DFT results

At the PET-OMat-S (machine-learned potential) level, Y5AgIn4 (P4/mmm) shows a lowest q = 0 optical phonon frequency ν_opt (minus sign if imaginary) of 40.15 cm^-1.

At the LDA level, Ti₄Ni (I4/m) (remark: doubtful: it includes the strain energy of another functional's geometry) shows a formation energy of -0.1 eV per atom.

According to r²SCAN+rVV10, Pb₂AlBiO₆ (Fm3̄m) (remark: doubtful) has a hole effective mass m_h* harmonically averaged over directions of 0.849 m₀.

At the DD-RSH-CAM level, Hf₂SnGeO₈ (Cmmm) (keeping the Hf₂TiGeO₈ lattice) shows a theoretical smallest direct gap of 5.273 eV.

At the r2SCAN level, Hf2NbGa2 (P4/mbm) shows a ρ of 10.69 g/cm3, a nearest-neighbor distance averaged over all atoms of 2.633 Å, an a-axis length of 7.076 Å, a lattice parameter c of 3.655 Å and an average of the 6 shortest interatomic distances from the Hf site of 2.791 Å.

According to PBEsol, MnGe (P213) (+3% uniaxial strain along [001]) has an average volume per atom of 13 Å³ per atom.

According to HSE06, NaLiZnS₂ (P3m1) (keeping the NaLiZnSe₂ lattice) has a theoretical band-gap energy of 2.6 eV. Experimentally, unstrained NaLiZnS2 (alloy, P-3m1) has a band gap of 3.41 eV (UV-Vis transmission).

According to PBEsol, Al₂Ga₆P₂Sb₅As (Cm) has a formation energy of -0.2 eV per atom.

According to r²SCAN+D3(BJ), Zr2S3Se (Fmm2) has a K_0 of 102 GPa.

At the PBEsol level, Be2SSe (I-42d) shows a hole effective mass m_h* harmonically averaged over directions of 0.532 m₀.

At the EAM (force field) level, Zr₂Co₂Ni (Immm) shows an average volume per atom of 15 Å³ per atom.

At the MS-PBEl level, strontium iron niobate (Sr₂FeNbO₆) (C2/m) (remark: not the ground state) shows a net magnetic moment μ of 0.1 μB per atom.

At the r2SCAN level, CdHg₃S₄ (R3m) (+0.8% uniaxial deformation along [11̄00]) shows an average volume per atom of 26 Å³ per atom.

At the PBEsol level, CdPtPd₂ (P4/mmm) shows a Debye temperature (elastic) of 250.1 K.

According to rev-vdW-DF2, Nb₄CrOsB₄ (P4/m) has a formation energy of -0.6 eV per atom.

At the HSE06 level, CdHgZn₃O₅ (R3m) (remark: doubtful: it includes the strain energy of another functional's geometry) shows a formation energy of -1.1 eV per atom.